{"compound": "ordered Na0.625Li0.375", "space_group": "Im-3m", "method": "DFT-HSE06", "calculated electronic band gap [eV]": 0.00}
{"compound": "Ba2N", "space_group": "R-3m", "method": "DFT-PBEsol", "E_f [eV/atom]": -0.53}
{"compound": "Mg2Ge", "space_group": "P31m", "system": "neutral Ge vacancy (site 2 of 2), 27-atom host supercell, Ge-rich regime", "method": "SCAN", "remark": "doubtful: it includes the strain energy of another functional's geometry", "ΔEf [eV]": 1.54}
{"compound": "Cd5SSeTe3", "space_group": "Cm", "method": "DFT-HSE06", "calculated min. direct gap [eV]": 1.192}
{"compound": "BiSr8Sb3O2", "space_group": "Amm2", "method": "PBEsol+D3(BJ)", "hole effective mass (harmonic mean over directions) [m_e]": 0.236}
{"compound": "ordered Ta0.375Nb0.625Co", "space_group": "Cm", "method": "MACE-MPA-0 (machine-learned potential)", "bulk modulus [GPa]": 213}
{"compound": "AgTi2", "space_group": "I4/mmm", "system": "Fe incorporated on the Ag sublattice, 1 out of 9", "method": "DFT-r2SCAN", "substitution energy [eV]": 0.54}
{"compound": "AuRhLa3", "space_group": "Cmcm", "method": "DFT-HSE06", "density of electronic states g(E) within roughly 0.2 eV on either side of the Fermi level [states/eV per atom]": 0.695}
{"compound": "KTlS", "space_group": "Pnma", "method": "DFT-PBEsol", "optical absorption threshold at 10 per micron [eV]": 2.325, "reflectance R at λ = 589 nm [%]": 27.99, "refractive index n (λ = 589 nm)": 3.223, "optical extinction coefficient at a wavelength of 589 nm": 0.260, "refractive index n (λ = 193 nm)": 1.008, "optical extinction coefficient at a wavelength of 193 nm": 1.281}
{"compound": "Pt3TeSSe4", "space_group": "P3", "method": "DFT-r2SCAN", "density of electronic states g(E) within roughly 0.4 eV on either side of the Fermi level [states/eV per atom]": 0.230}
{"compound": "Cs2LiRhCl6", "space_group": "P-3m1", "system": "Br substituting for Cl, 1 in 18", "method": "DFT-r2SCAN", "substitution energy [eV]": 0.36}
{"compound": "CuCo2Ru", "space_group": "I-4m2", "method": "DFT-PBEsol", "remark": "doubtful", "lowest zone-center optical phonon frequency (negative if imaginary) [cm^-1]": 196.8}
{"compound": "YS", "system": "(001) film, about 11 Å thick, with Gd for the outermost Y", "method": "HSE12s", "magnetization M [Bohr magnetons per atom]": 1.80}
{"compound": "Hf2AgCu", "space_group": "P4mm", "system": "neutral Cu vacancy, 32-atom cell, from the pure elements", "method": "DFT-r2SCAN", "ΔEf [eV]": 1.10}
{"compound": "CsCl-type AlNi", "system": "Be incorporated on the Ni sublattice, 1 out of 16", "method": "PET-OMat-S (machine-learned potential)", "substitution energy [eV]": 1.34}
{"compound": "Ag2GeSTe2 (100)", "space_group": "Cmc2_1", "system": "6.5 Å slab", "method": "HSEsol", "calculated electronic band gap [eV]": 1.62}
{"compound": "Al2Ga5As3Sb4", "space_group": "Imm2", "system": "In incorporated on the Ga sublattice (next to 3 As and 1 Sb), 1 out of 10", "method": "PBEsol0", "calculated largest energy gap near the Fermi level [eV]": 1.419, "calculated E_gap (HOMO-LUMO) [eV]": 1.419}
{"compound": "Pb2Cd2S3Te", "space_group": "Cm", "system": "(010) surface, 8.2 Å film", "method": "HSEsol+SOC", "remark": "doubtful: the cells may differ in a second way, such as a distortion that only some of them made, so their differences needn't come from the stated change", "calculated electronic band gap [eV]": 1.91}
{"compound": "Ir5Mg2B2Ge", "space_group": "P4/mbm", "system": "Ga incorporated on the B sublattice, 1 out of 8", "method": "PET-OMat-S (machine-learned potential)", "substitution energy [eV]": 2.10}
{"compound": "GaNiY", "space_group": "Pnma", "system": "neutral Ni-on-Y antisite, periodic cell with 24 atoms", "method": "HISS", "density of electronic states g(E) within roughly 0.4 eV on either side of the Fermi level [states/eV per atom]": 0.448}
{"compound": "AuPtCa4 (101)", "space_group": "P4/mmm", "system": "8.1 Å slab", "method": "r2SCAN+D3(BJ)", "density of electronic states g(E) within roughly 0.2 eV on either side of the Fermi level [states/eV per atom]": 0.429}
{"compound": "MnPtCu2", "space_group": "I4/mmm", "method": "DFT-PBEsol", "remark": "without LO-TO splitting", "highest optical phonon frequency at Γ [cm^-1]": 246}
{"compound": "1T-PdSe2", "space_group": "P-3m1", "system": "(11-20) surface, 5.6 Å film", "method": "r2SCAN+rVV10", "workfunction [eV]": 5.50, "measured": "PdSe2 (puckered pentagonal layered, Pbca): work function = 4.88 eV (film, 20 layers, Kelvin probe force microscopy)"}
{"compound": "CaCl2", "system": "film, in (101) orientation,, approximately 14 Å thick", "method": "HISS", "calculated electronic band gap [eV]": 7.09}